As measured, LiCoO2 (R-3m) has a volume of 8.06 Å³/atom (diffraction). When layered LiCoO2 in R-3m is calculated with LDA+U, the volume is 7.7 Å³/atom.